Simulation summary

We ran PBE+D3(BJ) on AlB₇As₈ [Imm2] and found that its ΔHf is 0.54 eV atom⁻¹. When Cu4S2TeSe [P-6m2] is calculated with MACE-MPA-0 (machine-learned potential) (remark: without LO-TO splitting), the highest Γ-point phonon frequency is 186 cm-1. When W2STe3 [P3m1] is calculated with PBE0, the computed band gap is 1.47 eV. We ran PBE+D3(BJ) on ordered Sb₂S₁.₅Te₁.₅ [C2/m] (2 GPa) and found that its first-shell Sb bond distance (max.) is 3.031 angstrom and its relative volume variation is -4.649 %. We ran PBEsol+U on Cu3N [Pm-3m] and found that its minimum optical phonon frequency ω_min at the Γ point (imaginary modes negative) is 94.56 cm-1. When ordered Mo₀.₅W₀.₅S₂ [P6̄m2] is calculated with GLLB-SC, the computed band gap is 1.23 eV. Measurements on Mo0.5W0.5S2 (alloy, P63/mmc) find a band gap of 1.4 eV (photoluminescence at ambient conditions). We ran PBE+D3 on AlAs [F4̄3m] (constrained to the AlP lattice) (remark: without LO-TO splitting) and found that its highest Γ-point phonon frequency is 405 cm-1. Experiment gives unstrained AlAs (zinc blende, F-43m) a highest zone-centre phonon of 363 cm⁻¹ (Raman). We ran r2SCAN on ordered Cd₀.₂Zn₀.₈O [I4̄m2] and found that its ΔHf is -1.54 eV atom⁻¹. When Cd3Zn2S3Se2 [R3m] (-3% uniaxial strain along [1-100]) is calculated with LDA, the effective mass of electrons is 0.10 mₑ. We ran PBE+D3(BJ) on MoVS2Se2 [P-6m2] and found that its V/N is 17.9 Å^3/atom. When NaMgBO₃ [C2/c] is calculated with PBEsol, the minimum optical phonon frequency ω_min at the Γ point (imaginary modes negative) is 68.47 cm-1, the direction-averaged optical dielectric constant is 2.745 and the directionally averaged long-wavelength refractive index is 1.657. When SiWO4 [Cmmm] (on the lattice of SiGeO4) is calculated with LDA (remark: without LO-TO splitting), the highest Γ-point phonon frequency is 1088 cm-1. We ran SCAN on Ga₃AlN₂As₂ [Cmm2] (biaxial ε∥ = +1%, (001) plane) and found that its near-Fermi-level density of states (DOS, window half-width ≈ 0.2 eV) is 0.082 states/eV per atom. When CoZnO₃ [R3̄] (uniaxial strain ∥ [0001]: -0.5%) is calculated with PBEsol, the magnetization M is 0.20 Bohr magnetons per atom. We ran PBE on a 2D form of PbCl₂ (constrained to the PbBr₂ lattice) (remark: without LO-TO splitting) and found that its highest Γ-point phonon frequency is 166 cm-1. We ran WC on Hg6ZnSeTe6 [R3m] (-1% biaxial strain in the (0001) plane) and found that its computed band gap is 0.00 eV. When Zn₃SSeTe [P3m1] is calculated with PET-MAD-S 1.6 (machine-learned potential) (remark: without LO-TO splitting), the highest Γ-point phonon frequency is 308 cm-1. We ran PET-OMat-S (machine-learned potential) on Au₂ZnSnSe₄ [I4̄2m] and found that its ΔHf is -0.25 eV atom⁻¹. When SrMg [Pm3̄m] (1 GPa) is calculated with LDA (remark: without LO-TO splitting), the highest Γ-point phonon frequency is 187 cm-1. We ran PBEsol on CdGa2S2Se2 [C2] and found that its V/N is 23.7 Å^3/atom. We ran TPSS on half-Heusler IrMnSb ([001] axis strained by +2.4%, remaining dimensions unchanged) and found that its magnetization M is 1.04 Bohr magnetons per atom. Experimentally, unstrained IrMnSb (C1_b half-Heusler, F-43m) has a saturation moment per atom of 1.27 μB. We ran PBEsol on ScAlO₃ [R3c] (4 GPa) and found that its computed smallest direct gap is 4.862 eV. We ran PBE on normal spinel MgGa₂O₄ (biaxial ε∥ = +2%, (001) plane) and found that its ΔE vs. the undeformed cell is 4.736 meV/atom and its mean biaxial stress (tension positive) is 3.574 GPa. We ran GW (G0W0 from PBE) on LaScO₃ [P3m1] and found that its computed smallest direct gap is 5.330 eV. Experimentally, LaScO3 (Pnma) has a band gap of 6.0 eV (onset of optical conductivity).